First-principles data

K3SO2 (P3) | LDA | m_e*: 0.64 mₑ
orthorhombic TaW3Se8 (Pmm2, #25), Bi_Se (site 2 of 4), 12.5% Bi substitution | LDA | mean density of states in a window of roughly ±0.4 eV centred on E_F: 0.260 states/eV per atom
(10-10) trigonal PtTe2 surface (P-3m1, #164), 3.5-Å-thick slab | PBE | CBM depth below vacuum: 4.43 eV
ZnS, (10-10) film, about 13 Å thick, with O for the outermost S | HSE06@PBE | CBM depth below vacuum: 3.71 eV
(11-20) hexagonal TaVN2 surface (P-6m2, #187), 5.7-Å-thick slab | r2SCAN (remark: doubtful: it includes the strain energy of another functional's geometry) | surface energy σ: 3.07 J/m^2
monoclinic Bi2Sb2S3Te3 (C2/m, #12) | MACE-MPA-0+D3(BJ) (machine-learned potential) | lowest zone-centre optic mode frequency (negative when imaginary): 40.25 cm-1
rhombohedral Cd2Zn2TeSe3 (R3m, #160) | LDA | highest Gamma-point phonon wavenumber of the calculated cell: 227.1 cm-1
(11-20) trigonal ordered HgS0.5Se0.5 surface (P3m1, #156), 8.5-Å-thick slab | PBEsol | CBM depth below vacuum: 4.71 eV
theta-CuGa2 (P4/mmm, #123), Fe_Cu, 1 out of 8 | MACE-MPA-0 (machine-learned potential) | substitution energy: -0.15 eV
(11-20) wurtzite MgO surface, 6.6-Å-thick slab | r2SCAN | VBM depth below vacuum: 5.87 eV [measured: MgO (Fm-3m): ionisation energy 6.7 eV (MIES)]
(001) tetragonal CoAl2 surface (I4/mmm, #139), 12.4-Å-thick slab | r2SCAN | work function Φ: 2.94 eV
(110) beta-Y2Si2O7 surface, 16.1-Å-thick slab | PET-OMat-S (machine-learned potential) | surface energy σ: 0.93 J/m^2
trigonal ordered Mg0.5Hg0.5Se (P3m1, #156), neutral Se_Hg, 36-atom simulation cell | LDA | mean radial displacement of the defect's first coordination shell (positive outward): 0.059 angstrom | displacement d_max of the most displaced host atom: 0.109 angstrom
L12 Fe3Ni (Pm-3m), (111) surface, 8.1 Å film | PBEsol | average nearest-neighbour interatomic distance: 2.455 angstrom | z_max − z_min of the slab's atomic positions: 6.143 angstrom | separation of the closest pair of atoms: 2.448 angstrom
trigonal InGaSSe (P3m1, #156), atomically thin sheet, 1-layer slab | PBE+D3(BJ) | average nearest-neighbour interatomic distance: 2.514 angstrom | thickness excluding van der Waals radii: 5.051 angstrom | unit-cell edge length a: 3.799 angstrom
rhombohedral graphite (C) (R-3m), sheet, 3 layers | rev-vdW-DF2 | average nearest-neighbour interatomic distance: 1.423 angstrom
FeVO3 (R3c) | r2SCAN+rVV10 | formation energy: -2.16 eV atom⁻¹
hexagonal MoVS4 (P-6m2, #187) | PBE | mean density of states in a window of roughly ±0.4 eV centred on E_F: 0.289 states/eV per atom | spin polarization near the Fermi level: -20.01 % | largest atomic spin magnetic moment: 0.676 Bohr magnetons
monoclinic ordered Hf0.5Zr0.5O2 (P2_1/c, #14) | PBEsol (remark: doubtful: it includes the strain energy of another functional's geometry) | formation energy: -3.51 eV atom⁻¹
rhombohedral ordered Cd0.5Zn0.5Se (R3m, #160) | HSE06@PBE | calculated E_g: 1.70 eV [measured: Cd0.5Zn0.5Se (alloy, F-43m): band gap 2.1 eV (experimental value quoted from Adachi's 2009 compilation)]
β-TaNO (P21/c) | LDA | cell volume per atom: 10.4 A^3/atom [measured: volume 10.66 Å³/atom (diffraction)]
In3GaN3As (P3m1), (11-20) surface, 7.1 Å film | revPBE+D3(BJ) (remark: doubtful: it includes the strain energy of another functional's geometry) | surface energy σ: 0.83 J/m^2
RuCuAl4 (I422), (100) surface, 11.9 Å film | PBEsol | mean density of states in a window of roughly ±0.2 eV centred on E_F: 0.495 states/eV per atom
monoclinic ZrSnS4 (P2/m, #10) | HSE03 | calculated direct band gap: 1.082 eV
monoclinic SnGe3HfSiN8 (Pm, #6) | PBE (remark: doubtful) | hole conductivity effective mass (directional harmonic mean): 1.618 mₑ
(100) orthorhombic TiGeSi surface (Fdd2, #43), 4.9-Å-thick slab | PBEsol | work function Φ: 4.73 eV
Zn2ScInAl2O8 (C2/m) | AM05 (remark: doubtful: it includes the strain energy of another functional's geometry) | ΔH_mix relative to ZnScAlO4 (Imma) and ZnInAlO4 (Imma): 6.532 meV atom⁻¹
trigonal InAl2N3 (P3m1, #156), Hg_In (site 1 of 2), 1 out of 8 | r2SCAN | unit-cell edge length a: 3.227 angstrom | c lattice constant: 16.06 angstrom | mean dopant–neighbour distance over the 4 closest atoms: 2.216 angstrom | relative change in volume per atom: 0.108 %
Mo4SSe3Te4 (P3m1), neutral Te-on-Se antisite (site 2 of 3), 48-atom cell, from the pure elements | rVV10 | formation energy: 0.56 eV
D022 ZrAl3 (I4/mmm, #139), Cd_Al (site 2 of 2), 1 out of 27 | PBE | substitution energy: 1.02 eV
NaH4N3C3O4 (P-1) | HSE06 | calculated E_g: 6.09 eV [measured: optical gap 5.06 eV (powder, UV/Vis absorption edge)]
(110) thortveitite-type Cd2As2O7 surface, 11.1-Å-thick slab | HSE06@PBE | CBM depth below vacuum: 5.14 eV